Hf4Sn3 (P6/mmm) by PET-OMat-S (machine-learned potential) → modulus of rigidity (Hill average) 42.68 GPa, E_VRH 113.1 GPa, C11 155.9 GPa, C12 86.25 GPa, C13 69.61 GPa, C33 208.6 GPa
GaMgN4ScSn (Pm), +2.4% biaxial strain in the (100) plane by PET-OMAD-S (machine-learned potential) → volume per atom 14 A^3/atom
GaAlAsSb (R3m), +1% biaxial strain in the (0001) plane by GGA-PBE → elastic strain energy 1.936 meV atom⁻¹, average of the two in-plane principal stresses (tension taken as positive) 1.217 GPa
S2SeZn3 (I-4m2) by DFT-LDA → direction-averaged hole mass mh (harmonic mean) 0.306 m_e
KLiBrI (R3m), at 1.5 GPa by GGA-PBE → volume per atom 30 A^3/atom
L10 GaTi by PET-OMAD-S (machine-learned potential) → volume per atom 15 A^3/atom
ordered W0.5Mo0.5SSe, two-dimensional crystal by DFT-LDA → ionisation energy 5.7 eV
AuCuO2Rb2 (C2/m) by GGA-PBE → calculated energy band gap 1.3 eV
GeI2P2Sb2 (R3m), on the lattice of SnSb2P2I2 by GGA-PBE → DOS near EF (about ±0.2 eV) 0.628 states/eV per atom
Br4SnSr (P4/nmm), at 2 GPa by r2SCAN+rVV10 → volume per atom 29 A^3/atom
PtSn4 (Ccce) by revTPSS → calculated energy band gap 0.0 eV; vs expt.: band gap 0 eV (orthorhombic PtSn4 type, metallic, no gap)
Co2Rh (P-3m1) by GGA-PBEsol → DOS near EF (about ±0.2 eV) 1.292 states/eV per atom, ⟨vF⟩ 3.078 10⁵ m/s, spin polarization around the Fermi energy -36.96 %, maximum spin magnetic moment on a single atom 1.808 Bohr magnetons
In2O6SnZn (P-6m2), at 15 GPa by PET-OMAD-S (machine-learned potential) → volume per atom 12 A^3/atom
MgZn3O4 (Amm2), -1% uniaxial strain along [010] by GW (G0W0 from PBEsol) → calculated energy band gap 2.5 eV; vs expt.: MgZn3O4 (alloy, P63mc): band gap 3.83 eV (film, optical absorption)
copper(II) selenide (P4/nmm) by r2SCAN+D4 (remark: doubtful: it includes the strain energy of another functional's geometry) → total energy with respect to the P63/mmc structure 51.64 meV atom⁻¹
ordered Hg0.625Zn0.375S0.875Se0.125 (P3m1) by Stillinger-Weber (force field) → modulus of rigidity (Hill average) 26.85 GPa, E_VRH 72.26 GPa, C11 115.7 GPa, C12 60.40 GPa, C13 56.91 GPa, C33 123.0 GPa